DFT results

MACE-MPA-0 (machine-learned potential) gives Hf<sub>7</sub>ZrN<sub>8</sub> (space group P-6m2, No. 187) (-2% biaxial strain in the (10-10) plane) a volume of 11.4 Å³/atom.

LDA gives CrTaTe4 (space group #10) a volume of 24.9 Å³/atom.

As measured, LaCu2 (P6/mmm) at ambient pressure has a volume of 20.81 Å³/atom (diffraction). PBEsol predicts that LaCu2 (space group P6/mmm) (at 1.5 GPa) has a volume of 19.3 Å³/atom.

r2SCAN gives Ga<sub>3</sub>PAs<sub>2</sub> (space group Cc, No. 9) (+0.75% biaxial strain in the (010) plane) a volume of 22.1 Å³/atom.